ordered In0.5Al0.5P (P-4m2, tetragonal), -3.6% uniaxial strain along [100], other dimensions held by PET-OMat-S (machine-learned potential) → energy relative to the unstrained cell 12.82 meV/atom, uniaxial stress, positive in tension -4.983 GPa
TiWN (Pmn2_1, orthorhombic) by PET-OMat-S (machine-learned potential) → shear modulus (Hill average) 126.8 GPa, Young's modulus (Hill average) 327.0 GPa, Poisson's ratio (Hill average) 0.290, longitudinal speed of sound in a polycrystal 6.194 km/s, transverse speed of sound in a polycrystal 3.370 km/s, elastic Debye temperature 486.4 K
TiSnS4 (I-4) by AM05 → volume 27.0 Å³ per atom
HfS2 (P21/c) by PBEsol (remark: without LO-TO splitting) → highest zone-center phonon frequency 404 cm⁻¹ [measured: HfS2 (1T, P-3m1): highest zone-centre phonon = 337.4 cm⁻¹ (single crystal, 300 K, Raman scattering)]
AlBaGeH (P3m1, trigonal) by PBEsol → lattice constant a 4.328 Å, lattice constant c 5.092 Å, density 4.785 g/cm³, mean distance to the nearest neighbour 2.148 Å, mean distance from Ba to its 3 nearest neighbours 2.571 Å [measured: a = 4.344 Å (295 K, powder X-ray diffraction)]
hexagonal Na3P (P6_3/mmc, hexagonal), +2% biaxial strain in the (0001) plane by GW (G0W0 from PBE) → calculated smallest direct gap 0.918 eV
pyrite-type RuSe2, at 3 GPa by PBEsol → bulk modulus 176 GPa
Al3Ag (P6_3/mmc, hexagonal) by PBEsol → density of states within about 0.2 eV of the Fermi level 0.433 states/eV per atom